Computed values

Formula  Symmetry  Case  Theory  Remark  Mean atomic volume [Å3/atom]  lab value
tetragonal K3TaO8  I-42m  under biaxial strain of -0.75% in the (001) plane  r²SCAN+D3(BJ)-ATM  -  14.6  -
AgCu2Sn  R3m  -  PET-MAD-S 1.6 (machine-learned potential)  -  15.8  -
Ti2Pt2GeSi  R3m  -0.8% biaxial strain in the (0001) plane  DFT-PBE  -  17.3  -
rhombohedral PbSnPAs  R3m  -  DFT (LDA)  -  30.5  -
fluorite-type Al2Cu  Fm-3m  -  DFT-PBEsol  -  15.7  Al2Cu (I4/mcm): volume 14.96 Å³/atom (diffraction)
TiMn2  P63/mmc  -3% uniaxial strain along [1-100]  PET-OMAD-S (machine-learned potential)  -  12.1  unstrained TiMn2 (P63/mmc): volume 13.27 Å³/atom (diffraction)
trigonal ordered Ge0.625Si0.375  P3m1  under uniaxial strain of +2.4% in the [1-100] direction  DFT-PBEsol  -  21.9  -
MgTl2FeF6  Cmmm  -  PBE+U  -  14.8  -
rhombohedral ordered NiGe0.25Si0.75  R3  under biaxial strain of +1.2% in the (0001) plane  PET-OMat-S (machine-learned potential)  -  12.0  -
trigonal GeTa2C2Sn  P3m1  under biaxial strain of -1% in the (0001) plane  MACE-MPA-0 (machine-learned potential)  -  16.6  -
tetragonal MgCoTe2  P-4m2  -  revPBE  not the ground state; doubtful  31.9  -
rhombohedral NiAu  R-3m  under biaxial strain of -1% in the (0001) plane  MACE-MPA-0 (machine-learned potential)  -  14.6  -